At the Hartree-Fock level, trigonal BaCu2GeS4 in P3121 (under 2 GPa pressure) shows a calculated bandgap of 9.20 eV. In the lab, BaCu2GeS4 (P3121) at ambient pressure shows a band gap of 2.49 eV (UV-vis diffuse reflectance). According to PET-OMat-S (machine-learned potential), trigonal Ba3SrTa2O9 in P-3m1 (remark: without LO-TO splitting) has a highest Γ-point phonon frequency of 806 cm^-1. At the HSE06 level, triclinic Mg2AsP7 in P1 ((001) plane strained biaxially by +2%, remaining dimensions unchanged) shows a calculated bandgap of 1.18 eV. At the PBEsol level, cubic BaGaH5 in F-43m shows a mean atomic volume of 11.4 Å^3/atom. According to GW (G₀W₀@r²SCAN), rhombohedral Y2Sc2AlN5 in R3m (+2% axial strain along [1-100] at fixed cross-section) has a calculated E_g (direct) of 1.809 eV. At the PET-OMAD-S (machine-learned potential) level, InAlSe3 in R32 shows a C44 of 21.35 GPa, a Hill-averaged Poisson ratio of 0.336, a longitudinal sound speed in the polycrystalline material of 4.414 km/s, a transverse acoustic velocity v_T in polycrystalline form of 2.196 km/s and a θ_D^el of 258.5 K. According to PET-OMat-S+D3(BJ) (machine-learned potential), GaCl in Cmcm (+0.8% uniaxial strain along [001]) (remark: doubtful: it relaxed to a cell whose proportions differ from the given one's by over 8%; without LO-TO splitting) has a highest Γ-point phonon frequency of 312 cm^-1. According to r²SCAN+rVV10, WTlOI3Br in Cm has a formation energy of -1.02 eV/atom. At the DD-RSH-CAM level, rhombohedral MgCd2WO6 in R3 shows a calculated E_g (direct) of 5.090 eV. At the HSE06 level, LiFeHf2O6 in R3 shows a mean atomic volume of 11.4 Å^3/atom. According to WC, B2PAs in P-4m2 (at 16 GPa) has a calculated E_g (direct) of 1.184 eV. At the PBEsol on HSE06 bands+SOC level, tetragonal SnSiGe2 in P-4m2 shows a 300 K ab-plane hole mobility μ_h of 3394 cm² V⁻¹ s⁻¹ and a mean in-plane hole mobility at 300 K (plane of strain) of 3394 cm² V⁻¹ s⁻¹. At the r²SCAN+D4 level, CaF2 in Fm-3m (+2% uniaxial strain along [110]) shows an elastic strain energy of 1.699 meV atom⁻¹ and a σ_uniaxial (tensile > 0) of 2.038 GPa. According to LDA, rhombohedral BaGa2As2O7 in R32 (remark: doubtful: it includes the strain energy of another functional's geometry) has a formation energy of -2.13 eV/atom. At the PBEsol level, cubic Mg3HgSe4 in P-43m shows a total (electronic + ionic) dielectric constant of 9.8. According to PBEsol, V10InGa in C2/m (+1% biaxial strain in the (100) plane) has a density of states within about 0.4 eV of the Fermi energy of 1.018 states/eV per atom, an elastic strain energy of 2.608 meV atom⁻¹ and an average in-plane stress (σ_xx + σ_yy)/2 (tensile > 0) of 2.826 GPa. At the HSE12 level, W2TiSe4Te2 in P3m1 shows a calculated bandgap of 0.00 eV. According to HISS+SOC, HfSeTe in P3m1 has a calculated bandgap of 0.19 eV. According to HSE06, tetragonal CrIrAu2 in P4/mmm has a magnetic moment per atom of 0.91 μB/atom. At the SevenNet-0 (machine-learned potential) level, tetragonal SrO in P42/mnm (constrained to the BaO lattice) shows a lowest zone-center optical phonon frequency (negative if imaginary) of 57.77 cm^-1. At the PBEsol level, rhombohedral SrCO3 in R3m (under uniaxial strain of +2% in the [1-100] direction) shows a mean atomic volume of 12.7 Å^3/atom. Experiment gives unstrained SrCO3 (Pnma) a volume of 12.84 Å³/atom (diffraction). According to PBEsol, LaMgAsO in P4/nmm has a Hill shear modulus of 39.89 GPa, a Hill-averaged Young's modulus of 100.1 GPa, a C11 of 149.7 GPa, a C12 of 35.59 GPa and a C13 of 41.97 GPa. At the LDA level, tetragonal WTiSi2 in P4mm (constrained to the WMoSi2 lattice) shows a calculated bandgap of 0.00 eV. At the r²SCAN level, tetragonal Li2AgBiS4 in I-42m shows a theoretical density of 4.129 g/cm3, an average distance from each atom to its closest neighbor of 2.444 Å, a lattice parameter a of 5.797 Å, a lattice constant c of 10.98 Å and a Bi-site bond length averaged over the 4 nearest neighbours of 2.483 Å.